We ran HSE06 hybrid DFT on Sc2InGaSe6 (R3) (+1% isotropic strain within the (0001) plane) and found that its calculated E_g^dir is 1.620 eV. When silicon dioxide (I41/amd) (under 1.5 GPa) is calculated with HSE06@PBE, the calculated E_g^dir is 8.674 eV. When SiO2 (P42/mnm) at ambient pressure is measured, the optical gap is 8.75 eV (single crystal, 290 K, optical absorption threshold). When willemite-II trisilicon tetranitride is calculated with WC, the calculated E_g^dir is 4.075 eV. When Si3N4 (Fd-3m) is measured, the band gap is 5.05 eV. When FeB2 (Pnma) (+2% biaxial strain in the (010) plane) is calculated with HSE06 hybrid DFT, the calculated E_g^dir is 1.434 eV. We ran HSE06@PBE on Cd5SeTe4 (I-4) (+3% [110] uniaxial strain) and found that its calculated E_g^dir is 1.336 eV. Experimentally, unstrained Cd5SeTe4 (alloy, F-43m) has a band gap of 1.43 eV (photoluminescence). When magnesium diiodide (R-3m) (-1.6% isotropic strain within the (0001) plane) is calculated with mBJ, the calculated E_g^dir is 4.653 eV. When In4Al2P3Sb3 (Cm) is calculated with HSE06+D4, the calculated E_g^dir is 0.811 eV. We ran HSE06@PBE on zinc-blende ZnS (F-43m) (-1.5% biaxial strain in the (110) plane) and found that its calculated E_g^dir is 3.410 eV. Measurements on unstrained ZnS (sphalerite, F-43m) find a band gap of 3.6 eV (at Γ). We ran vdW-DF-cx on Ge5Si3 (R3m) (-1.5% isotropic strain within the (0001) plane) and found that its calculated E_g^dir is 0.876 eV. We ran SCAN on Sr2ZrHfO6 (Amm2) and found that its calculated E_g^dir is 4.435 eV. We ran DFT-LDA on Sn2NF (Pmn21) (-3% uniaxial strain along [100]) (remark: doubtful) and found that its calculated E_g^dir is 0.394 eV. When Ba3GaPO7 (P63mc) is calculated with DFT (PBEsol), the calculated E_g^dir is 3.272 eV. When GeSi3O8 (C2) (-0.8% uniaxial strain along [010]) is calculated with DFT (PBE), the calculated E_g^dir is 4.916 eV. When an atomically thin sheet of germanium(II) iodide (same cell size and shape as SnI2) is calculated with HSE06 hybrid DFT, the calculated E_g^dir is 3.173 eV. When an atomically thin sheet of Sb4S3SeTe2 is calculated with PW91, the calculated E_g^dir is 1.014 eV. When zinc-blende cadmium(II) telluride (under uniaxial strain of +1.6% in the [001] direction, other dimensions fixed) is calculated with HSE06 hybrid DFT, the calculated E_g^dir is 1.388 eV. Experimentally, unstrained CdTe (zinc blende, F-43m) has a band gap of 1.5 eV. We ran GW (G0W0 from PBEsol) on hafnium germanate (Cmmm) and found that its calculated E_g^dir is 3.435 eV. We ran r2SCAN meta-GGA on Hf2As2S (P-3m1) and found that its calculated E_g^dir is 1.252 eV. When zinc tin nitride (R-3m) (same cell size and shape as ZnGeN2) is calculated with optB88-vdW, the calculated E_g^dir is 1.119 eV. When α-cesium lead trichloride is calculated with HSE06@PBE, the calculated E_g^dir is 2.485 eV. We ran GW (G0W0 from PBE) on O1-NiO2 (P-3m1) and found that its calculated E_g^dir is 1.755 eV. We ran revPBE on a sheet of Sn3Se5S and found that its calculated E_g^dir is 1.310 eV. We ran HSE06@PBE on Mo2SSe3 (P-6m2) (+1.5% (0001) biaxial strain, out-of-plane dimension fixed) and found that its calculated E_g^dir is 1.318 eV. We ran HSE06@PBE on Ga5AlP6 (Cm) (+4.5% biaxial strain in the (001) plane) and found that its calculated E_g^dir is 1.622 eV.